Simulation summary

crystal; space group; functional; remark; result; lab value
Co2Si (001)/CaO (100) interface; -; r²SCAN+rVV10; -; "shortest distance across the interface 1.79 Å; interfacial dipole 2.54 eV"; -
Sr3Nb on amorphous Al2O3; -; r²SCAN with HSE06 band edges; "a learned potential made the glass; doubtful"; Schottky barrier to the valence band 5.08 eV; -
BiOCl/SnSe2 van der Waals heterostructure; -; HSE06 with r²SCAN's spin-orbit shift; -; "calculated Eg(SnSe2) 1.45 eV; calculated Eg(BiOCl) 3.51 eV"; -
rock-salt CTa; Fm-3m; r2SCAN; -; volume per atom 11.1 A^3/atom; volume 11.04 Å³/atom (diffraction)
Sb(0001) on BaO-ended BaTiO3(001) (cubic perovskite structure); -; r²SCAN+rVV10; this method failed a lab check: a work of adhesion's change between two substrates; "W_sep 0.380 J/m2; adhesion work (no more than twice the surface energy of the metal) 0.375 J/m2"; -
Ca3BN3 (110)/YTaO4 (001) interface; -; r²SCAN+rVV10; -; "W_sep 1.28 J/m2; shortest distance across the interface 2.00 Å; interfacial dipole -1.80 eV"; -
TiO2 (100) [P4_2/mnm]/MgWO4 (010) interface; -; r²SCAN+rVV10; -; "W_sep 0.404 J/m2; shortest distance across the interface 1.99 Å; interfacial dipole 0.699 eV"; -
monolayer ZrS3 on In(001); -; r²SCAN+rVV10; -; "unrelaxed W_sep 0.387 J/m2; monolayer–substrate separation 3.24 Å; WF of the contact 4.02 eV; change in E_vac after adding the 2D layer 0.720 eV"; -
Sb3Y gate electrode on a-HfO2; -; r2SCAN; "a learned potential made the glass; this method failed a lab check: effective work function on HfO₂"; metal gate effective work function 3.88 eV; -
Ag (111)/Hf5Ge3 (0001) interface; -; r²SCAN+rVV10; -; "W_sep 2.71 J/m2; shortest distance across the interface 2.73 Å; work function difference (Ag minus Hf5Ge3) 1.13 eV"; -
Ia-3 La2O3(110) on Pnma CaSnO3(001); -; r²SCAN+rVV10; -; "W_sep 1.82 J/m2; shortest distance across the interface 2.07 Å; interfacial dipole -2.07 eV"; -
HfSe2 (0001)/RbHoSe2 (0001); -; r²SCAN+rVV10 with HSE06 band edges; 4f levels left out; "valence band offset Ev(HfSe2) − Ev(RbHoSe2) -0.478 eV; conduction band offset Ec(HfSe2) − Ec(RbHoSe2) -2.04 eV"; -
Pt (111) on β-gallia-type Ga2O3 (010); -; r²SCAN+rVV10; this method failed a lab check: a work of adhesion's change between two substrates; "W_sep 1.77 J/m2; adhesion work (no more than twice the surface energy of the metal) 1.77 J/m2; angle of contact 98.9 °"; -
Ga2AsP (112) [zincblende (110)]/AlSb (110) interface; -; r²SCAN+rVV10; -; "W_sep 0.824 J/m2; shortest distance across the interface 2.40 Å; interfacial dipole 0.0270 eV"; -
Ag (110)/Ge2As2Te5 (0001) interface; -; r²SCAN+rVV10; this method failed a lab check: work of separation; W_sep 0.927 J/m2; -
I-42d CuGaS2(110) on Pnma YF3(010); -; r²SCAN+rVV10 with HSE06 band edges; -; "valence band offset Ev(CuGaS2) − Ev(YF3) 5.37 eV; conduction band offset Ec(CuGaS2) − Ec(YF3) -2.76 eV"; -